At the r²SCAN level, V2AgO4 (space group I41/amd) (no spin) (remark: doubtful: it includes the strain energy of another functional's geometry) shows an energy relative to the ferromagnetic start of 556.9 meV per V atom. At the PBEsol level, Ba₃Ga₃Si₂VO₁₄ (space group No. 150) shows a density of 5.030 g/cm³, a mean distance to the nearest neighbour of 1.847 Å, a lattice constant a of 8.442 Å, a lattice constant c of 5.093 Å and a mean distance from the V site to its 6 nearest neighbours of 1.879 Å. According to PBEsol, MnFePtNi₉ (space group No. 38) has a longest distance from Pt to its first shell of neighbours of 2.553 Å. According to MACE-MPA-0 (machine-learned potential), Ba₃P (space group No. 193) has a formation energy of -0.57 eV/atom. According to PBE, Pb₂GaNbO₆ (space group No. 38) has a formation energy of -1.82 eV/atom. At the r²SCAN level, Co2MnFe3O8 (space group R-3m) shows a largest spin moment on one atom of 4.080 μB. At the rev-vdW-DF2 level, α-quartz SiO2 (space group P3121) (+2% biaxial strain in the (0001) plane, other dimensions held) shows an energy relative to the unstrained cell of 3.510 meV/atom and a mean in-plane stress, positive in tension of 2.408 GPa. According to PBEsol, Ag₃LiS₂ (space group No. 72) (+1.5% [100] uniaxial strain, lateral dimensions fixed) has a mean distance to the nearest neighbour of 2.361 Å, a shortest distance from Li to its first shell of neighbours of 2.436 Å and a longest distance from Li to its first shell of neighbours of 2.436 Å. According to PBE, rock-salt niobium monocarbide has a density of 7.720 g/cm³, a mean distance to the nearest neighbour of 2.243 Å, a lattice constant a of 4.486 Å and a mean distance from the Nb site to its 6 nearest neighbours of 2.243 Å. When it is measured, the density is 7.8 g/cm³ (fcc, pyrolytic deposit) and a = 4.47 Å (face centered cubic). According to r²SCAN, ordered SnS₁.₅Se₀.₅ (space group No. 44) (-2.4% strain applied along the [100] axis) has a longest distance from Sn to its first shell of neighbours of 2.705 Å and a mean transverse strain of 0.531 %. At the SevenNet-0 (machine-learned potential) level, YCuAs₂ (space group No. 129) shows a volume of 19.0 Å³/atom. Measurements on YCuAs2 (P4/nmm) find a volume of 18.67 Å³/atom (293 K, diffraction). According to PBEsol, Re₂WMoO₁₂ (space group No. 99) (-0.8% equibiaxial strain in (001)) has a density of states within about 0.4 eV of the Fermi level of 0.164 states/eV per atom and a mean in-plane stress, positive in tension of -4.361 GPa.